Q: What does GGA-PBEsol give for Cu₂Al₃(101̄1) surface in P3̄m1 (8.8 Å film) (remark: doubtful: it includes the strain energy of another functional's geometry)?
A: The surface formation energy is 1.2 J/m2.

Task: estimate the PET-OMAD-S (machine-learned potential) result for Y2ScInN4 in R-3m.
Answer: G_Hill 101.4 GPa, Hill-averaged Young's modulus 253.2 GPa, elastic stiffness constant C11 323.7 GPa, elastic stiffness constant C12 100.0 GPa, elastic stiffness constant C13 87.90 GPa and elastic stiffness constant C33 311.5 GPa

Q: What does GGA-PBEsol give for a (101) film of CoSn2 (about 8 Å thick, with Si for the outermost Sn)?
A: The workfunction is 4.6 eV.

Task: estimate the LDA result for TaNbAsP in Imm2.
Answer: density of states within about 0.2 eV of the Fermi energy 0.172 states/eV per atom and ⟨vF⟩ 3.364 10⁵ m/s

Task: estimate the optB88-vdW result for a neutral niobium monovacancy (site 2 of 3) in TiNb₃Al₂C₂ in P3m1 (32-atom cell, from the pure elements) (remark: doubtful: it includes the strain energy of another functional's geometry).
Answer: formation enthalpy 4.2 eV

Q: What does r²SCAN give for SnGeSi4O12 in C222 (remark: doubtful)?
A: The directionally averaged hole effective mass (harmonic mean) is 2.353 m0.

Task: estimate the MACE-MPA-0 (machine-learned potential) result for SrIn₂SbP(112̄0) surface in P6₃mc (6.6 Å film).
Answer: surface formation energy 0.5 J/m2

Task: estimate the LAK result for ordered Hg₀.₅Zn₀.₅S(112̄0) surface in R3m (7.9 Å film).
Answer: ionisation energy 6.2 eV

Task: estimate the HSE06@PBE result for ordered Ga₀.₅Al₀.₅N(112̄0) surface in P3m1 (7.9 Å film).
Answer: computed electronic band gap 3.3 eV

Task: estimate the GGA-PBE result for a neutral Au vacancy in L12 Cu3Au in Pm-3m (32-atom cell).
Answer: density of states within about 0.4 eV of the Fermi energy 0.313 states/eV per atom

As measured, the (111) surface of Cu2O (Pn-3m) has an ionisation energy of 5.78 eV ((111) face, 90 K, 6 eV laser photoemission).
Q: What does GGA-PBEsol give for the (111) surface plane of cuprite (cuprous oxide) (9.8 Å film)?
A: The ionisation energy is 4.9 eV.

Task: estimate the PBE+D3(BJ) result for 2H-PbI2 in P-3m1.
Answer: directionally averaged hole effective mass (harmonic mean) 0.680 m0

Q: What does LDA give for VW₃(010) surface in Cmmm (11.1 Å film) (remark: doubtful: it includes the strain energy of another functional's geometry)?
A: The surface formation energy is 3.6 J/m2.

As measured, BiSI (Pnma) has an electron affinity of 4.3 eV (film, nanostructure, UPS ionisation energy minus optical gap).
Q: What does PW91 give for the (010) surface of BiSI in Pnma (8.3 Å film)?
A: The EA is 3.9 eV.

Q: What does GGA-PBE give for HfZrN(100) surface in Pmn2₁ (4.9 Å film)?
A: The surface formation energy is 2.2 J/m2.

Task: estimate the LDA result for BiVN₂F₂ in Cmmm.
Answer: magnetization M 0.2 μB per atom

Q: What does LDA give for oxygen incorporated on the nitrogen sublattice in NbW₂C₂N in P3m1 (1 in 4)?
A: The substitution energy E_sub is -1.0 eV.

Task: estimate the GGA-PBEsol result for the (10-10) surface of CuZn in R-3m (3.8 Å film).
Answer: workfunction 4.4 eV

Task: estimate the GGA-PBE result for C substituting for N (site 1 of 3) in Sc4AlInN6 in C2 (1 in 24).
Answer: substitution energy E_sub 3.6 eV

Task: estimate the r²SCAN result for a neutral zirconium monovacancy in zincblende zirconium carbide in F4̄3m (32-atom cell) (remark: doubtful: the moment doesn't fit the electron count, so bands are partly filled on this k-mesh).
Answer: total spin moment per cell 2.888 μB and maximum spin magnetic moment on a single atom 0.254 μB

Q: What does r²SCAN0 give for a neutral phosphorus monovacancy (site 6 of 7) in GaAl₆P₇ in Cm (42-atom cell)?
A: The computed E_gap (HOMO-LUMO) is 1.521 eV, the total spin moment per cell is 1 μB and the maximum spin magnetic moment on a single atom is 0.150 μB.

Q: What does GGA-PBEsol give for vanadium incorporated on the titanium sublattice in BaSrTi₂O₆ (BST50) in I4mm (1 in 6)?
A: The a-axis lattice constant is 5.549 Å, the average distance from the dopant site to its 6 nearest neighbors is 1.927 Å and the atomic volume change ΔΩ/Ω0 is -1.376 %.

Task: estimate the r²SCAN+rVV10 result for a sheet of 3R-MoSSe in R3m (1 layer) (remark: doubtful).
Answer: EA 4.4 eV

Q: What does MACE-MPA-0 (machine-learned potential) give for a neutral selenium monovacancy (next to 3 W) in TaWS₂Se₂ in P3m1 (24-atom cell, from the pure elements) (remark: doubtful: it includes the strain energy of another functional's geometry)?
A: The formation enthalpy is 2.3 eV.